Simulation summary

CaMg<sub>2</sub>H<sub>6</sub> (#123), +2.4% biaxial strain in the (110) plane by r2SCAN+D3(BJ)-ATM → mean atomic volume 12.0 A^3/atom
W<sub>3</sub>Zn<sub>2</sub>CdAl<sub>6</sub> (#69) by HSE12s → mean atomic volume 15.2 A^3/atom
Y3RhIn2Al3 (P-62m) by DFT (r2SCAN) → mean atomic volume 21.8 A^3/atom
AlSb (P42/mnm) by DFT-LDA → mean atomic volume 30.3 A^3/atom; vs measured: AlSb (F-43m): volume = 28.86 Å³/atom (diffraction)
HfTiCu (#107) by DFT (PBEsol) → mean atomic volume 16.4 A^3/atom
Ga3BP4 (R3m), at 20 GPa by MACE-MPA-0 (machine-learned potential) → mean atomic volume 15.7 A^3/atom
Ga<sub>5</sub>Sb<sub>3</sub>Se<sub>3</sub> (#25) by PET-OMAD-S (machine-learned potential) → mean atomic volume 27.7 A^3/atom
ZrMoSn<sub>2</sub>S<sub>8</sub> (#12) by hybrid DFT (HSE06) → mean atomic volume 23.2 A^3/atom
Ru<sub>2</sub>Ga<sub>3</sub> (#139), +1.5% uniaxial strain along [100] by rev-vdW-DF2 → mean atomic volume 14.1 A^3/atom
Sc2InGa2N5 (C2/m) by DFT (PBEsol) → mean atomic volume 10.8 A^3/atom
Y<sub>6</sub>CoO<sub>12</sub> (#148) by DFT (PBEsol) → mean atomic volume 12.8 A^3/atom
LaYTl2S4 (P2/m), +1.6% biaxial strain in the (001) plane by DFT-LDA → mean atomic volume 26.3 A^3/atom
FeSi-type RuGe, +1% uniaxial strain along [111] by PET-OMat-S (machine-learned potential) → mean atomic volume 14.7 A^3/atom
Ir<sub>4</sub>P<sub>4</sub>TeS<sub>3</sub> (#146) by DFT-LDA → mean atomic volume 15.7 A^3/atom
Au<sub>2</sub>InAlS<sub>2</sub>Se<sub>2</sub> (#5), -1% biaxial strain in the (010) plane by SevenNet-l3i5 (machine-learned potential) → mean atomic volume 25.5 A^3/atom
Ni2In-type SrF<sub>2</sub> (#194) by DFT-LDA → mean atomic volume 13.0 A^3/atom; vs measured: SrF2 (Fm-3m): volume = 16.26 Å³/atom (diffraction)
CaPb<sub>2</sub>SnTe<sub>4</sub> (#10), -1.2% uniaxial strain along [001] by optPBE-vdW → mean atomic volume 34.6 A^3/atom
LuZn2SbSO5 (P1) by DFT (r2SCAN) → mean atomic volume 13.0 A^3/atom
ordered Sn<sub>0.4</sub>Si<sub>0.1</sub>Ge<sub>0.5</sub> (#8) by r2SCAN+rVV10 → mean atomic volume 26.7 A^3/atom
BaMn<sub>2</sub>Bi<sub>2</sub>O (#123) by DFT (PBEsol) → mean atomic volume 22.7 A^3/atom
GePbSi<sub>3</sub>C<sub>4</sub>Sn (#1) by hybrid DFT (HSE06) → mean atomic volume 14.4 A^3/atom
Sc<sub>3</sub>Co<sub>2</sub>PdAg<sub>3</sub>Zn<sub>3</sub> (#44) by hybrid DFT (HSE06) (remark: doubtful) → mean atomic volume 16.6 A^3/atom
ordered Sn<sub>0.5</sub>Ge<sub>0.5</sub> (#51), at 2 GPa by PET-OMat-S (machine-learned potential) → mean atomic volume 28.9 A^3/atom
SrMg<sub>2</sub>Zn<sub>2</sub> (#12) by DFT (r2SCAN) → mean atomic volume 25.1 A^3/atom
Fe<sub>3</sub>RuCu<sub>2</sub>Al<sub>6</sub> (#107) by DFT (PBEsol) → mean atomic volume 12.2 A^3/atom
Cu<sub>3</sub>In<sub>2</sub>AlO<sub>6</sub> (#12) by DFT (r2SCAN) → mean atomic volume 12.3 A^3/atom
SrCuO6I (P312), +0.75% uniaxial strain along [1-100] by hybrid DFT (HSE06) → mean atomic volume 13.6 A^3/atom
ordered PbSi<sub>0.25</sub>Ge<sub>0.75</sub> (#156) by PET-OMAD-S (machine-learned potential) → mean atomic volume 31.2 A^3/atom
BaPbSn<sub>2</sub>F<sub>8</sub> (#44) by DFT (PBEsol) → mean atomic volume 17.9 A^3/atom
SrIn<sub>2</sub>I<sub>4</sub> (#12), -0.8% biaxial strain in the (010) plane by rev-vdW-DF2 → mean atomic volume 41.7 A^3/atom
TaPd<sub>2</sub>In (#123) by r2SCAN+rVV10 → mean atomic volume 16.7 A^3/atom
NbIr<sub>2</sub>Pt (#123) by HISS → mean atomic volume 14.7 A^3/atom